Simulation summary

## F6PbSi in No. 148
DFT-LDA results
average electron effective mass: 0.86 m_e

## ReSSe, ultrathin sheet
PBEsol+SOC results
computed E_gap: 0.00 eV

## orthorhombic FeSe in No. 67
r2SCAN+rVV10 results
largest on-site spin moment: 2.887 μB

## SSe3TaW in No. 156, -0.75% biaxial strain in the (0001) plane
r2SCAN+rVV10 results
cell volume per atom: 20.5 Å3/atom

## IK3Mo2O7 in No. 194, on the lattice of K3Mo2O7Br
DFT (PBEsol) results
min. optical phonon freq. at Γ (imag. as negative): 26.09 cm⁻¹
average high-frequency dielectric constant: 3.251
static refractive index n(0) averaged over directions: 1.803
double refraction (ne − no): 0.012

## Ru2FeSn in Fm-3m, -2.4% biaxial strain in the (001) plane
DFT (PBEsol) results
cell volume per atom: 14.2 Å3/atom
measured: unstrained Ru2FeSn (Fm-3m): volume 14.91 Å³/atom (diffraction)

## NbSSe, ultrathin sheet, +1.5% uniaxial strain in its plane, at right angles to a shortest lattice vector
DFT (PBEsol) results
remark: doubtful
work function Φ: 5.70 eV

## SSe5Sn3 in No. 156, -1.5% uniaxial strain along [0001]
DFT (PBE) results
harmonic mean of the directional hole effective masses: 0.479 m_e